At the r2SCAN+U level, spinel MnO4Rh2 shows a lowest antisite pair formation energy of 1.39 eV.

At the r2SCAN, with faces that a learned potential relaxed and DFT didn't level, N4Sc4Ti (space group R-3m, rhombohedral) shows an E_f (5 nm NP, from slabs relaxed by MLIP, not DFT) of -1.696 eV per atom.

According to DFT-r2SCAN, a (121)-oriented AgPt5Sc6 surface (space group Immm, orthorhombic) has an E_vac − EF of 3.49 eV.

According to DFT-r2SCAN, the (210) surface of NbIrZn (space group F-43m) has a surface formation energy of 1.25 J m⁻².

When Ba3Mn2O8 (R-3m) is measured, the volume is 15.53 Å³/atom (295 K, diffraction). At the r2SCAN+rVV10 level, barium hypomanganate (space group R-3m, rhombohedral) shows an average volume per atom of 15.3 Å³ per atom.

According to r2SCAN+rVV10, ilmenite zinc tin trioxide has an average volume per atom of 11.3 Å³ per atom.

As measured, the (311) surface of Cu (Fm-3m) has a work function of 4.42 eV ((311) face). At the DFT-r2SCAN level, a (311)-oriented fcc copper surface shows an E_vac − EF of 4.47 eV.

According to DFT-PBEsol, Nb4O32P8PdRb3 (space group P1, triclinic) has a formation energy from the elements of -2.35 eV per atom.

At the DFT-r2SCAN level, a (031)-oriented GaGe2Y2 surface (space group Immm, orthorhombic) shows a surface formation energy of 1.02 J m⁻².

According to DFT-r2SCAN, a (110)-oriented B2Co2Ta surface (space group I4/mmm, tetragonal) (spin-restricted) has an E_vac − EF of 4.33 eV.

At the an estimate of Ce³⁺'s light (PBEsol ΔSCF and a learned potential's force constants) level, Gd2OSe2 (space group Pnma, orthorhombic) shows an estimated ΔE_Stokes(Ce³⁺) of 0.32 eV and an est. emission FWHM per band (Ce³⁺ doublet, 300 K) of 220 meV.

According to HSE06+D3, AsBiIn2 (space group I-42d, tetragonal) has an average volume per atom of 31.5 Å³ per atom.

According to HSE06 with independent particles, Ge3Se2Te (space group P3m1, trigonal) (wavelength: 589) has an optical absorption coefficient at 589 nm (HSE06 bands) of 38.59 per μm and an ε∞ (HSE06-IPA) of 21.56.

At the r2SCAN+rVV10 level, BiPbSbZn (space group R3m, rhombohedral) shows an average volume per atom of 33.8 Å³ per atom.

In experiments on RbSH (R-3m), the formation enthalpy is -62.4 kcal/mol (298 K). At the r2SCAN+rVV10 level, RbSH (space group I4/m) shows a formation energy from the elements of -0.93 eV per atom.

At the the study of a defect in HSE06 (with r2SCAN+rVV10's lattice and size correction) level, the Ge vacancy in GeTe4Zn2 (space group I-4, tetragonal) shows a depth of the defect donor level from the conduction band edge (HSE06 hybrid functional) of 0.56 eV, an EA − E_VBM of the defect (HSE06) of 0.81 eV and a HSE06 depth of the defect's deepest level from the nearer band edge of 0.48 eV.

At the DFT-PBEsol level, GaLa7Nb24O72 (space group P1, triclinic) shows an average volume per atom of 13.8 Å³ per atom.

At the r2SCAN+U level, ZnMnTi2O6 (space group R3) shows a maximum magnetic moment on an individual atom of 4.15 μB, a magnetization of 0.00 T and a magnetic energy difference ΔE = E_other − EFM (lowest-energy other order) of -2 meV per magnetic atom.

According to DFT-r2SCAN, GaGe2Sr (space group P-3m1, trigonal) has a crystal density of 5.23 g/cm³, a signed distance to the hull of all other phases (positive above) of 30 meV/atom, a cohesive energy per atom of 3.56 eV per atom and a Fermi-level density of states of 0.12 per eV per atom.

According to r2SCAN+rVV10, the neutral Ga vacancy in strontium selenogallate (space group Cccm, orthorhombic) has a vacancy-induced change in total magnetic moment of 1 μB.

At the DFT-r2SCAN level, interstitial N in GeHf3 (space group P42/n, tetragonal) shows a N–host binding energy for a single guest atom of 2.65 eV, a lattice volume expansion due to a single nitrogen interstitial of 5.1 Å^3 and a ΔM_tot of the cell on adding one N atom of 0.00 μB.

According to DFT-r2SCAN, DyCuPb (space group P63mc) has a formation energy from the elements of -0.51 eV per atom.

According to r2SCAN+rVV10, MgTiPt2 (space group Fm-3m) has a crystal density of 12.41 g/cm³, a signed distance to the hull of all other phases (positive above) of 51 meV/atom, a cohesive energy per atom of 5.62 eV per atom and a Fermi-level density of states of 0.63 per eV per atom.

At the r2SCAN+rVV10 level, a (100)-oriented RuTe3V surface (space group P21/m, monoclinic) shows a surface formation energy of 0.19 J m⁻².

According to DFT-r2SCAN, a (10-13)-oriented Ni2Si3 surface (space group P63/mmc, hexagonal) (spin-restricted) has a surface formation energy of 1.59 J m⁻².

According to DFT-r2SCAN, a (22-1)-oriented La4O9Sr3 surface (space group Cc, monoclinic) has a surface formation energy of 0.87 J m⁻².

According to DFT-r2SCAN, the neutral N vacancy in N2PtTi3 (space group P63/mmc, hexagonal) (nitrogen chemical potential at its upper limit) has an E_form of 3.66 eV.

At the DFT-r2SCAN level, the (210) surface of FeB-type MnB (space group Pnma) shows an E_ads(H) from r2SCAN of -0.55 eV, an E_ads(N) from r2SCAN of -1.09 eV and an E_ads(H) − E_ads(N) (r2SCAN) of 0.538 eV.

At the DFT-r2SCAN level, a (111)-oriented CuEr4Pd3 surface (space group Pmm2, orthorhombic) shows a surface formation energy of 1.19 J m⁻².

At the DFT-HSE06 level, GaO3Sc (space group C2/m, monoclinic) shows an electron Fermi-surface complexity factor calculated with the HSE06 hybrid functional of 1, a HSE06 electron effective mass along the lightest direction of 0.39 mₑ, a me* (HSE06, heaviest direction) of 0.55 mₑ, a smallest HSE06 direct gap between the first and second conduction bands near the band edge of 0.67 eV, an assured Fermi surface complexity factor for electrons from HSE06 of 1 and an assured DOS mass md* for electrons from HSE06 of 0.45 mₑ.

According to DFT-HSE06, GaGd7Mo12O48 (space group Cm, monoclinic) has a calculated E_gap with SO coupling of 5.01 eV.

At the r2SCAN+rVV10 level, Hg4BeSe5 (space group I-4) shows a lowest antisite pair formation energy of 0.34 eV.